{"formula": "Np2Se4S", "sg": "P42/nmc, #137", "xc": "DFT (r2SCAN)", "average volume per atom [Å³/atom]": 22.9}
{"formula": "LaMnGe2", "sg": "Cmcm, #63", "xc": "DFT (r2SCAN)", "average volume per atom [Å³/atom]": 21.3}
{"formula": "MnF3", "sg": "C2/c", "xc": "hybrid DFT (HSE06)", "average volume per atom [Å³/atom]": 13.7, "experimental value": "volume 12.55 Å³/atom (diffraction)"}
{"formula": "antiperovskite La3PbC", "xc": "DFT (r2SCAN)", "average volume per atom [Å³/atom]": 28.8}
{"formula": "high-temperature cubic Ni3Sn", "xc": "DFT (r2SCAN)", "average volume per atom [Å³/atom]": 12.6, "experimental value": "volume 13.37 Å³/atom (diffraction)"}
{"formula": "cubic Mn3Sb", "sg": "Pm-3m, #221", "xc": "DFT-PBE", "average volume per atom [Å³/atom]": 14.6}
{"formula": "TlCaF3", "sg": "R3c, #161", "xc": "hybrid DFT (HSE06)", "average volume per atom [Å³/atom]": 18.0}
{"formula": "C2NS2Cl3", "sg": "P21, #4", "xc": "r2SCAN+D4", "average volume per atom [Å³/atom]": 21.5, "experimental value": "C2NS2Cl3 (P212121): volume 20.87 Å³/atom (193 K, diffraction)"}
{"formula": "MgAlSiN3", "sg": "P21, #4", "xc": "DFT (r2SCAN)", "average volume per atom [Å³/atom]": 10.5}
{"formula": "LaAuSn", "sg": "P-6m2", "xc": "DFT (r2SCAN)", "average volume per atom [Å³/atom]": 26.8}
{"formula": "BaYCo4P4", "sg": "P4/mmm, #123", "xc": "DFT (r2SCAN)", "average volume per atom [Å³/atom]": 15.9}
{"formula": "NaMnNi2P2", "sg": "P-3m1, #164", "xc": "DFT (r2SCAN)", "average volume per atom [Å³/atom]": 14.9}
{"formula": "Ac2O2S", "sg": "I4/mmm, #139", "xc": "DFT (r2SCAN)", "average volume per atom [Å³/atom]": 21.8}
{"formula": "LuFe4P2", "sg": "P42/mnm, #136", "xc": "DFT (r2SCAN)", "average volume per atom [Å³/atom]": 13.5}
{"formula": "antimony selenide iodide (SbSeI)", "sg": "Pnma, #62", "xc": "optB86b-vdW", "average volume per atom [Å³/atom]": 33.6, "experimental value": "volume 31.15 Å³/atom (diffraction)"}
{"formula": "lithium borofluoride (LiBF4)", "sg": "I-42m, #121", "xc": "r2SCAN0", "average volume per atom [Å³/atom]": 10.2, "experimental value": "LiBF4 (P3121): volume 12.67 Å³/atom (200 K, diffraction)"}
{"formula": "CoFe2Se4", "sg": "Cmcm, #63", "xc": "DFT (r2SCAN)", "average volume per atom [Å³/atom]": 23.8}
{"formula": "CrPt3Zn2", "sg": "P4/mmm, #123", "xc": "DFT-PBE", "average volume per atom [Å³/atom]": 14.5}
{"formula": "Y2Cu3Be14", "sg": "R3m", "xc": "DFT-PBE", "average volume per atom [Å³/atom]": 10.8}
{"formula": "magnesium fluorozirconate (MgZrF6)", "sg": "R-3, #148", "xc": "r2SCAN+rVV10", "average volume per atom [Å³/atom]": 13.7}
{"formula": "calcium tetrafluoroberyllate (CaBeF4)", "sg": "Cmcm, #63", "xc": "r2SCAN0", "average volume per atom [Å³/atom]": 11.8}
{"formula": "LaThBr", "sg": "P-3m1", "xc": "r2SCAN+rVV10", "average volume per atom [Å³/atom]": 33.1}
{"formula": "Li2CoF6", "sg": "P42/mnm, #136", "xc": "r2SCAN+U", "average volume per atom [Å³/atom]": 9.9}
{"formula": "BaCoAl4Si2", "sg": "P4/mmm, #123", "xc": "DFT (r2SCAN)", "average volume per atom [Å³/atom]": 18.3}
{"formula": "UTi4N5", "sg": "R-3m, #166", "xc": "DFT (r2SCAN)", "average volume per atom [Å³/atom]": 10.3}
{"formula": "LiMgPdSn-type VFeCoSi", "xc": "DFT (r2SCAN)", "average volume per atom [Å³/atom]": 11.1}
{"formula": "Ba3RhSe5", "sg": "P63/mcm, #193", "case": "no spin", "xc": "DFT (r2SCAN)", "average volume per atom [Å³/atom]": 28.2}
{"formula": "WCo3B2", "sg": "P6/mmm", "xc": "DFT-PBE", "average volume per atom [Å³/atom]": 9.6}
{"formula": "Fe4NiP", "sg": "P3m1, #156", "xc": "DFT (r2SCAN)", "average volume per atom [Å³/atom]": 11.2}
{"formula": "La3GeC", "sg": "P4/mmm, #123", "xc": "DFT (r2SCAN)", "average volume per atom [Å³/atom]": 25.9}
{"formula": "RbBeTiF7", "sg": "P3", "xc": "r2SCAN+U", "average volume per atom [Å³/atom]": 15.0}
{"formula": "Cs2LiI3", "sg": "Cmcm", "xc": "r2SCAN+rVV10", "average volume per atom [Å³/atom]": 43.5}